Crystal, Space group, System, experimental value, Method, Result
SnZrBa2O6, "Fm-3m, no. 225", "substitutional Pb on the Sn site (Pb_Sn), 1 in 4", "undoped BaZr0.5Sn0.5O3 (alloy, Pm-3m): band gap 4.2 eV (UV-vis diffuse reflectance at room temperature)", HSE06, calculated width of the largest electronic gap close to E_F 4.258 eV; calculated energy gap between occupied and unoccupied states 4.258 eV
Sn2BaRb2Se4, "C2/m, no. 12", "substitutional P on the Se site (P_Se) (6-fold site), 1 in 12", -, MS1, calculated width of the largest electronic gap close to E_F 0.656 eV; calculated energy gap between occupied and unoccupied states 0.000 eV
BaMnCO3F2, P63/m, "Cl substituting for O, 1 in 18", -, HSE06, calculated width of the largest electronic gap close to E_F 3.444 eV; calculated energy gap between occupied and unoccupied states 3.444 eV; net μ_spin per cell 29 μB; maximum site-projected spin moment 4.382 μB
2H-GaS, -, -, band gap 2.4 eV (approximate), HSE06+D3(BJ), calculated width of the largest electronic gap close to E_F 2.397 eV; calculated energy gap between occupied and unoccupied states 2.397 eV